| compound | system | measured | theory | remark | Drude plasma energy (in the basal plane) [eV] |
|---|---|---|---|---|---|
| WC-type NbN | at 12 gigapascals | NbN (Fm-3m): plasma energy = 7.17 eV (film, 295 K, Drude-Lorentz fit to published optical spectra) | AM05 | doubtful | 1.892 |